Ca2VO4Cl (space group Pbcm); r²SCAN; volume 15.5 Å³/atom; vs experiment: volume 15.56 Å³/atom (diffraction)
SrPtGe3 (space group I4mm); r2SCAN with spin–orbit coupling (remark: The undoped crystal's own electrons and holes change the coefficient by 10 μV/K or more up to 10²¹ per cm³ at 300 K, up to 10²¹ at 600 K and up to 10²¹ at 900 K, and the second set's often at heavier doping and lower temperature too. Those values, of which some even have their sign reversed, hang on the overlap, and on giving electrons and holes the same relaxation time. HSE06 gives these bands no gap); undoped carriers of each sign (300 K) 3.2e+21 per cm³; undoped carriers of each sign (600 K) 3.3e+21 per cm³; undoped carriers of each sign (900 K) 3.3e+21 per cm³
CuMg2InS4 (space group I-42m); r²SCAN (remark: signs depend on the cell's orientation); piezoelectric stress coefficient (e14) 0.25 C/m²; piezoelectric stress coefficient (e36) 0.31 C/m²
ZrRh3B (space group Pm-3m), valence-band holes; HSE06 with spin–orbit coupling; highest power factor over relaxation time (with a coefficient of at least 100 microvolt per K, 600 K) 42 ×10¹⁰ W/(m K² s)